Ag3ScSb2S6 (space group R3, no. 146) | r2SCAN+rVV10 | shear modulus: 11 GPa | Young's modulus: 29 GPa
LiMgMnIn13GaAs16 (space group P1, no. 1), (010) facet | r2SCAN+rVV10 | surface energy: 0.70 J/m²
SrCaCuO2I2 (space group Cmcm, no. 63) | r2SCAN+U+rVV10 | formation energy: -2.00 eV per atom
KGd2YO4I2 (space group P4/mmm, no. 123) | r2SCAN+rVV10 (remark: the magnetic order is undecided) | magnetic moment: 0.00 μB per atom
CsScO2 (space group P6_3/mmc, no. 194), face: (0 0 1) | a learned potential, on slabs that it relaxed and DFT didn't | mean surface energy of the equilibrium shape, from slabs that a learned potential relaxed and DFT didn't: 0.42 J/m² | share of the equilibrium shape on its main form of face, from slabs that a learned potential relaxed and DFT didn't: 43 % | flatness of the equilibrium shape, from slabs that a learned potential relaxed and DFT didn't: 1.19 | elongation of the equilibrium shape, from slabs that a learned potential relaxed and DFT didn't: 1 | sphericity of the equilibrium shape, from slabs that a learned potential relaxed and DFT didn't: 0.89 | share of the equilibrium shape on {001}, from slabs that a learned potential relaxed and DFT didn't: 35 %
Lu3HfV4O12 (space group P2_1/m, no. 11) | r2SCAN | density: 8.40 g/cm³ | energy above competing phases: 28 meV/atom | cohesive energy: 6.83 eV/atom | states at Fermi level: 0.20 per eV per atom
Sr3BiN (space group Pm-3m, no. 221) | HSE06 | computed least direct gap: 0.94 eV; vs experimental value: band gap 0.89 eV (powder, diffuse reflectance)
Sc5Te4Se4 (space group C2/m, no. 12) | r2SCAN+rVV10 | density: 4.93 g/cm³ | energy above competing phases: 92 meV/atom | cohesive energy: 4.79 eV/atom | states at Fermi level: 0.15 per eV per atom
CsCl-type rubidium bromide | PBEsol | formation energy: -1.72 eV per atom; vs experimental value: RbBr (B1, Fm-3m): formation enthalpy -389.1 kJ/mol, or -2.016 eV/atom (298 K)
FeCr7N8 (space group P2/m, no. 10) | r2SCAN | computed band gap: 0.14 eV
LaPt3Se4 (space group Pm-3n, no. 223), (110) facet | LDA | surface energy: 0.70 J/m²
Hf2Sb (space group I4/mmm), (112) surface | r2SCAN | surface energy: 1.33 J/m²
Ca2Tl3InN (space group P3m1, no. 156) | r2SCAN+rVV10 (remark: with spin-orbit coupling) | energy above competing phases: 71 meV/atom
Cd6ZnSb2Te4 (space group C2, no. 5), (10-6) facet | the study of adsorption in HSE06+D4 (starting from r2SCAN+rVV10's structures) | adsorption energy of O by HSE06+D4: 0.96 eV | adsorption energy of S by HSE06+D4: -0.67 eV | adsorption energy of O less that of S by HSE06+D4: 1.64 eV
Sc2HfGe4Se9 (space group P-1) | r2SCAN+rVV10 | bulk modulus: 42 GPa
ordered AlSb0.25As0.75 (space group P-43m, no. 215) | r2SCAN+rVV10 | volume: 24.3 Å³ per atom